| formula | space group | case | measured | functional | average volume per atom [Å³/atom] |
|---|---|---|---|---|---|
| orthorhombic intermetallic Ta4Nb2V | #65 | - | - | PET-OMAD-S (machine-learned potential) | 17.2 |
| tetragonal rubidium sodium cadmium sulfide (RbNaCdS2) | #119 | - | - | DFT (r2SCAN) | 26.6 |
| rhombohedral InGa4As4Sb | #160 | - | - | GFN1-xTB (tight binding) | 25.2 |
| B2 CoFe | - | - | volume = 11.66 Å³/atom (diffraction) | hybrid DFT (HSE06) | 11.8 |
| monoclinic Ba2N2F | #15 | -2% biaxial strain in the (001) plane | - | DFT (PBEsol) | 18.6 |
| tetragonal rubidium magnesium silver telluride (RbMgAgTe2) | #119 | - | - | DFT (PBEsol) | 30.8 |
| orthorhombic magnesium cadmium telluride (MgCd3Te4) | #38 | - | - | hybrid DFT (HSE06) | 34.9 |
| tetragonal yttrium scandium gallium nitride (YScGa2N4) | #99 | - | - | DFT (PBEsol) | 11.4 |
| tetragonal strontium lead tin oxide (Sr2PbSnO) | #123 | - | - | DFT (r2SCAN) | 26.4 |
| tetragonal lithium yttrium telluride (LiYTe2) | #141 | - | - | AM05 | 27.8 |
| Na2ZnSnS4 | I-42m | - | - | DFT (r2SCAN) | 24.8 |
| Ga2AlP3 | I-4m2 | at 6 GPa | - | GFN1-xTB (tight binding) | 20.5 |
| ScNbB2 | Amm2 | - | - | SevenNet-l3i5 (machine-learned potential) | 12.4 |
| tetragonal thallium oxide (TlO) | #139 | - | - | optB88-vdW | 21.8 |
| Co3AlGa2 | P-3m1 | - | - | DFT (r2SCAN) | 11.4 |
| trigonal InGa3Te2S2 | #156 | at 1.5 GPa | - | r2SCAN+D3(BJ) | 25.7 |